DFT results

Task: estimate the HSE06 result for a neutral C vacancy (4-fold site) in SnSi5C2Ge4 (P3m1) (36-atom cell).
Answer: near-Fermi-level density of states (DOS, window half-width ≈ 0.4 eV) 0.205 states/eV per atom

Q: What does vdW-DF3-opt1 give for the (110) face of Zr-Ag-In compound Zr5AgIn4 (P4/mmm) (8.8 Å slab)?
A: The near-Fermi-level density of states (DOS, window half-width ≈ 0.2 eV) is 1.107 states/eV per atom.

Q: What does PBEsol give for HfGeO4 (P21212)?
A: The average volume per atom is 10.6 Å^3/atom.
In the lab, HfGeO4 (I41/a) shows a volume of 10.34 Å³/atom (diffraction).

Q: What does HSE06 give for the (100) face of Sr-Au-Ga compound SrAu5Ga (I-4m2) (10.7 Å slab)?
A: The E_vac − EF is 4.55 eV.

Q: What does r²SCAN give for HfZrGe (P-62m)?
A: The near-Fermi-level density of states (DOS, window half-width ≈ 0.4 eV) is 0.546 states/eV per atom.

Task: estimate the PET-OMat-S (machine-learned potential) result for MgNi5AsP (C2/c).
Answer: transverse elastic wave velocity in the polycrystal 2.619 km s⁻¹ and Debye temperature (elastic) 373.2 K

Q: What does SOGGA give for Cs3HSe2O8 phase III?
A: The theoretical max. energy gap near EF is 4.176 eV and the theoretical electronic gap between occupied and empty levels is 4.176 eV.

Task: estimate the r2SCAN+rVV10+SOC result for a neutral vacancy on the Ag sublattice (5-fold site) in La-Ag-In-Al compound La2Ag3InAl4 (P-4m2) (30-site supercell).
Answer: near-Fermi-level density of states (DOS, window half-width ≈ 0.4 eV) 0.462 states/eV per atom